Computed values

DFT-PBE run on BaCaHf2O6 (P4/mmm) finished: hole effective mass (harmonic mean over directions) = 1.261 m0
DFT-PBEsol run on SiGe5N8 (Pm) (remark: doubtful) finished: hole effective mass (harmonic mean over directions) = 5.838 m0
DFT (LDA) run on AlCl3 (C2/m), under an applied pressure of 2 GPa finished: hole effective mass (harmonic mean over directions) = 1.327 m0
DFT-PBEsol run on BaPbTi2O6 (Amm2), +1.5% biaxial strain in the (001) plane (remark: doubtful) finished: hole effective mass (harmonic mean over directions) = 1.408 m0
LDA+SOC run on Al4P3As (P-4m2), under biaxial strain of +2.25% in the (001) plane, other dimensions fixed finished: hole effective mass (harmonic mean over directions) = 0.307 m0
DFT-PBEsol run on Mg3AlGaO6 (R3m) (remark: doubtful) finished: hole effective mass (harmonic mean over directions) = 3.776 m0
DFT-PBE run on CdCO3 (Pnma), in the SrCO3 lattice (remark: doubtful) finished: hole effective mass (harmonic mean over directions) = 3.479 m0
PBE+SOC run on WTe2, two-dimensional structure, biaxial strain ε∥ = -0.75% finished: hole effective mass (harmonic mean over directions) = 0.310 m0, strain energy Es = 1.388 meV per atom, average in-plane stress σ2D (+ tensile, − compressive) = -0.785 N/m
revPBE+D3(BJ) run on Al2PAs (P3m1) finished: hole effective mass (harmonic mean over directions) = 0.350 m0
r²SCAN+rVV10 run on 2H-WSe2 (P63/mmc) finished: hole effective mass (harmonic mean over directions) = 0.826 m0; vs experimental value: WSe2 (1H monolayer, P63/mmc): hole mass 0.4 m_e (monolayer, doped, scanning SET compressibility)
DFT-PBE run on K4ScTaCl12 (R-3m) finished: hole effective mass (harmonic mean over directions) = 2.416 m0
DFT (LDA) run on Ga2B2N3P (Pmm2) finished: hole effective mass (harmonic mean over directions) = 0.958 m0